| formula | space group | case | experiment | functional | remark | result |
|---|---|---|---|---|---|---|
| Sr2NiPt3Si4 | P-4m2 | - | - | DFT (r2SCAN) | - | K_0 119 GPa |
| Cu4ZrHf3 | P4/mmm | - | - | DFT (r2SCAN) | doubtful | magnetic moment per atom 0.36 μB per atom |
| Fe2Al3 | I4/mmm | - | - | rev-vdW-DF2 | doubtful | magnetic moment per atom 0.02 μB per atom |
| Ag2Nb | P6/mmm | shear strain of +3.38% between the [0001] and [1-100] directions | - | hybrid DFT (HSE06) | - | density of states N(E) averaged over approximately E_F ± 0.2 eV 0.209 states/eV per atom; mean magnitude of the group velocity on the Fermi surface 6.465 10⁵ m/s; total energy per atom referenced to zero strain 2.525 meV atom⁻¹; stress in shear 1.350 GPa |
| AlFe2Re | F-43m | at the lattice parameters of MnFe2Al | - | SCAN | doubtful | density of states N(E) averaged over approximately E_F ± 0.2 eV 0.976 states/eV per atom; mean magnitude of the group velocity on the Fermi surface 2.455 10⁵ m/s; spin polarisation near the Fermi level 21.46 %; maximum spin magnetic moment on a single atom 2.215 μB |
| Zn7Nb6 | R-3m | - | - | DFT (r2SCAN) | - | volumetric mass density 8.399 g/cm3; average nearest-neighbor distance 2.594 Å; cell parameter a 5.050 Å; length of lattice vector c 27.27 Å; mean first-shell distance ⟨R⟩ for the Zn site 2.727 Å |
| NbTl3O4 | I-42m | - | - | DFT-PBEsol | - | cell volume per atom 22.1 A^3/atom |
| Cd5S3SeTe | R3m | - | - | rSCAN | - | density of states N(E) averaged over approximately E_F ± 0.2 eV 0.111 states/eV per atom |
| V8Ti3HfN4 | I4mm | - | - | DFT (LDA) | - | density of states N(E) averaged over approximately E_F ± 0.4 eV 0.839 states/eV per atom |
| AuPd5C2 | C2 | at the lattice parameters of NiPd5C2 | - | hybrid DFT (HSE06) | - | density of states N(E) averaged over approximately E_F ± 0.2 eV 0.241 states/eV per atom |
| Pt6CrNb | P4/mmm | - | - | DFT-PBEsol | - | magnetic moment per atom 0.43 μB per atom |
| C7H3ClN2O2 | P-1 | +2.25% isotropic strain within the (001) plane | unstrained C7H3ClN2O2 (P-1): volume = 12.91 Å³/atom (294 K, diffraction) | HSE06+D3 | - | cell volume per atom 13.1 A^3/atom |